compound  space group  system  experimental value  functional  result
Ni(OH)Cl  R3m  -  -  DFT (PBE)  volume 13.5 Å³ per atom
NaMnO2  C2/c  -  NaMnO2 (β, Pmmn): density = 4.2 g/cm³  DFT (r2SCAN)  density 4.34 g/cm³; energy above competing phases 39 meV/atom; cohesive energy 4.53 eV/atom
lead scandium sulfide (PbSc₂S₄)  Pnma  -  volume = 21.40 Å³/atom (diffraction)  HSEsol  volume 21.0 Å³ per atom
scandium titanium carbide (Sc₃Ti₂C₅)  R3̄m  no spin  -  DFT (r2SCAN)  formation energy -0.72 eV per atom
hafnium manganese tin arsenide (HfMn₆Sn₄As₂)  P6/mmm  -  -  DFT (r2SCAN)  density 7.89 g/cm³; energy above competing phases 108 meV/atom; cohesive energy 3.61 eV/atom; states at Fermi level 0.48 per eV per atom
Fe6AuGa  R-3m  -  -  DFT (r2SCAN)  density 9.63 g/cm³; energy above competing phases 94 meV/atom; cohesive energy 4.25 eV/atom; states at Fermi level 0.69 per eV per atom
NaScTeSe  P3m1  -  -  DFT (r2SCAN)  formation energy -1.60 eV per atom
CrNiRh  Pmma  -  -  PET-OMat, harmonic, on a structure that the potential relaxed and DFT didn't  lowest optical phonon at Γ (negative if imaginary) by a learned potential 100 cm⁻¹; highest phonon at Γ without the LO shift by a learned potential 256 cm⁻¹; lowest phonon among the waves that double the cell (negative if imaginary) by a learned potential 54 cm⁻¹; most imaginary phonon (negative, or 0 if there is none) by a learned potential 0 cm⁻¹; top of the phonon spectrum by a learned potential 287 cm⁻¹; mean phonon frequency by a learned potential 178 cm⁻¹
Y₂O₂Te  I4/mmm  -  -  DFT (PBE)  computed band gap 1.06 eV
B₂S₂O₉  C2  -  -  DFT (r2SCAN)  density 2.65 g/cm³; energy above competing phases -57 meV/atom; cohesive energy 5.11 eV/atom
manganese ruthenium fluoride (MnRuF₆)  R3̄  -  -  DFT (r2SCAN)  computed band gap 0.44 eV
cesium sodium manganese phosphide (CsNaMn₄P₄)  P4/mmm  -  -  DFT (r2SCAN)  volume 20.5 Å³ per atom